[r²SCAN] niobium arsenide (NbAs) (P-6m2): product of resistivity and electron mean free path in the ab plane = 66.48 10⁻¹⁶ Ω m², c-axis resistivity scaling figure of merit (ρ_0λ) = 37.15 10⁻¹⁶ Ω m²
[HSE] ScPdCuSn intermetallic (F-43m): compression modulus = 120 GPa
[r2SCAN+rVV10] VRuNi intermetallic (P-6m2): E_f = -0.1 eV/atom
[r2SCAN+rVV10] Ti2SSeTe2 (Pm) (remark: without LO-TO splitting): highest optical phonon frequency at Γ = 342 1/cm
[r²SCAN] monoclinic Cu2SiS3: unit cell dimension a = 6.307 Å, cell length b = 11.10 Å, length of lattice vector c = 6.289 Å, crystallographic density D_x = 3.993 g/cm³, average nearest-neighbor distance = 2.177 Å, conventional unit cell angle β = 108.3 °; vs experimental value: a = 6.332, c = 6.273 Å (single crystal, single-crystal X-ray diffraction, on the paper's own axes), density = 3.63 g/cm³ (low-temperature)
[GGA-PBEsol] Li2HgGeTe4 (I-42m): lowest zone-centre optic mode frequency (negative when imaginary) = 29.33 1/cm
[HSE] GaAlBAs3 (C2221): calculated bandgap energy = 1.7 eV
[GGA-PBEsol] ordered Ba0.25Ca0.75Se (Cmmm): volume per atom = 28 Å3/atom
[GW (G₀W₀@PBEsol)] half-Heusler VFeSb: calculated direct band gap = 0.962 eV
[GGA-PBEsol] CuCNSe (R3m): second-order elastic constant C13 = 31.93 GPa, second-order elastic constant C33 = 188.0 GPa, second-order elastic constant C44 = 8.45 GPa, ν_H = 0.358, v_L (polycrystal) = 4.310 km s⁻¹, polycrystalline transverse sound velocity = 2.025 km s⁻¹
[r²SCAN] tantalum cobalt silicide (Ta8CoSi3) (P422) (remark: without LO-TO splitting): highest optical phonon frequency at Γ = 440 1/cm
[vdW-DF3-opt1] Sc2SbBi (P63/mmc), at 4 gigapascals: volume per atom = 24 Å3/atom
[GGA-PBEsol] GaAlB2N4 (Amm2): volume per atom = 8 Å3/atom
[PET-OMAD-S (machine-learned potential)] Mo3Ru5 (P-6m2) (remark: without LO-TO splitting): highest optical phonon frequency at Γ = 240 1/cm
[AM05] Cs3At2IBr3Cl3 (Cm): calculated bandgap energy = 1.9 eV
[MACE-MPA-0 (machine-learned potential)] Ta4Mo3 intermetallic (R-3m): E_f = -0.2 eV/atom